According to an optimally tuned hybrid with spin-orbit coupling, CuBS2 [I-42d, #122] has a calculated band gap of 2.95 eV. In the lab, it shows a band gap of 3.61 eV (powder, UV-Vis diffuse reflectance).
According to HSE06 hybrid DFT, Mg2NCl (magnesium nitride chloride) [P6_3/mmc, #194] has a calculated band gap of 3.65 eV.
According to r2SCAN meta-GGA, Cs2MnS4 [Iba2, #45] has a calculated band gap of 1.66 eV.
According to HSE06 hybrid DFT, RbCuO [Cmcm, #63] has a calculated band gap of 2.26 eV.
According to r2SCANh, Pb2LuSbO6 [P21/c] has a calculated band gap of 3.86 eV.
At the r2SCAN+U level, KMnPdF5 [Amm2, #38] shows a calculated band gap of 1.69 eV.
According to DD-r2SCANH with spin-orbit coupling, K2NiF4-type Cs2CdCl4 [I4/mmm] has a calculated band gap of 6.52 eV. As measured, Cs2CdCl4 (Ruddlesden-Popper n=1, I4/mmm) has an optical gap of 4.91 eV (nanostructure, 11 nm, diffuse reflectance UV-vis).
According to HSE06 hybrid DFT, RbSc2Cl2F5 [I4/mmm] has a calculated band gap of 5.06 eV.
According to DD-r2SCANH with spin-orbit coupling, NaLaLu2O5 [Cm] has a calculated band gap of 6.58 eV.
According to r2SCAN+rVV10, ZrCl (zirconium(I) chloride) [P-3m1, #164] has a calculated band gap of 0.00 eV.
At the r2SCAN+rVV10 level, MgIn2Po4 [Imma, #74] shows a calculated band gap of 0.00 eV.
According to r2SCAN+rVV10, AuTeCl [P2_1/c, #14] has a calculated band gap of 1.07 eV.
According to HSE06 hybrid DFT, K2TiS3 [Cmcm, #63] has a calculated band gap of 2.05 eV.
At the DD-r2SCANH with spin-orbit coupling level, BaAu2P4 [Fddd, #70] shows a calculated band gap of 0.84 eV.
At the r2SCAN meta-GGA level, LiMn6Ge6 [P6/mmm, #191] shows a calculated band gap of 0.00 eV.
At the HSEsol level, ordered Cs0.75Rb0.25Br [Pm-3m, #221] shows a calculated band gap of 5.38 eV.
According to r2SCAN+rVV10, TlBiTe2 (thallium bismuth ditelluride) [R-3m, #166] has a calculated band gap of 0.55 eV.
According to HSE06 hybrid DFT, Cs4Au6S5 [P31m, #157] has a calculated band gap of 3.12 eV.
According to r2SCAN meta-GGA, Pb2TiTcO6 [Imma, #74] has a calculated band gap of 0.00 eV.
At the HSEsol level, CsCdAs [P6_3/mmc, #194] shows a calculated band gap of 0.50 eV.
According to an optimally tuned hybrid with spin-orbit coupling, CsSc(SO4)2 [P-3] has a calculated band gap of 9.25 eV.
According to r2SCANh, SrCa2Bi2 [P-3m1] has a calculated band gap of 1.82 eV.
According to r2SCAN meta-GGA, Ni(OH)3·H2O [Pc, #7] has a calculated band gap of 0.51 eV.
At the r2SCAN+rVV10 level, BeSbF5 [P-1, #2] shows a calculated band gap of 5.62 eV.